ScAlSi2O7 (C2) by PBEsol => lowest optical phonon at the zone centre (negative if imaginary) 119.3 cm⁻¹, mean electronic relative permittivity 3.421, long-wavelength refractive index (mean over directions) 1.850
Na₂YBiTe₄ (P2/m), -1% biaxial strain in the (100) plane by PBEsol => lowest optical phonon at the zone centre (negative if imaginary) 34.23 cm⁻¹, mean electronic relative permittivity 10.19, long-wavelength refractive index (mean over directions) 3.193
tin diselenide (R3̄m), at 1.5 GPa by vdW-DF-cx (remark: without LO-TO splitting) => highest zone-center phonon 242 cm⁻¹
SnGe2N4 (Imma), +1.5% biaxial strain in the (010) plane by r²SCAN => volume 11 Å³ per atom
FeCd₂Ag (P4/mmm), +3% biaxial strain in the (001) plane, other dimensions held by PBEsol => density of states within about 0.2 eV of the Fermi level 0.603 states/eV per atom, mean Fermi velocity 5.017 10⁵ m/s, spin polarisation near the Fermi level -45.69 %, largest spin moment on one atom 2.737 μB, energy relative to the unstrained cell 17.59 meV/atom, mean in-plane stress, positive in tension 5.448 GPa
Cs₂KRbCa₄Sb₄ (I4mm) by optB88-vdW => bulk modulus 19 GPa
CsTe (Pbam) by PET-OMAD-S (machine-learned potential) => volume 42 Å³ per atom
IrGe (P213) by PBEsol => bulk modulus 229 GPa
zinc blende cadmium selenide (F4̄3m) by LAK => volume 30 Å³ per atom; vs measured: CdSe (P63mc): volume = 28.05 Å³/atom (diffraction)
Ag₂Hg₂P₂Se₇S (P1) by HSE06 (remark: doubtful: it includes the strain energy of another functional's geometry) => energy of mixing from AgHgPS4 and AgHgPSe4 in the Pc structure 2.234 meV/atom
Y10BC (C2/m) by SevenNet-l3i5 (machine-learned potential) => elastic Debye temperature 207.7 K
ScFeIn (I4mm) by HSE06 => magnetic moment 0.5 μB per atom
Cs₂Ag₂SeTe (P6̄m2) by r²SCAN => density 5.406 g/cm³, mean distance to the nearest neighbour 3.082 Å, lattice constant a 4.728 Å, lattice constant c 10.92 Å, mean distance from the Cs site to its 12 nearest neighbours 3.861 Å
MgHgS2 (P-4m2) by GW (G0W0@r2SCAN) => calculated smallest direct gap 2.312 eV
AsF₄ (P1) by r2SCAN+D3(BJ) => calculated smallest direct gap 5.915 eV
Pb₄Se₃Te (R3m) by PBEsol (remark: without LO-TO splitting) => highest zone-center phonon 161 cm⁻¹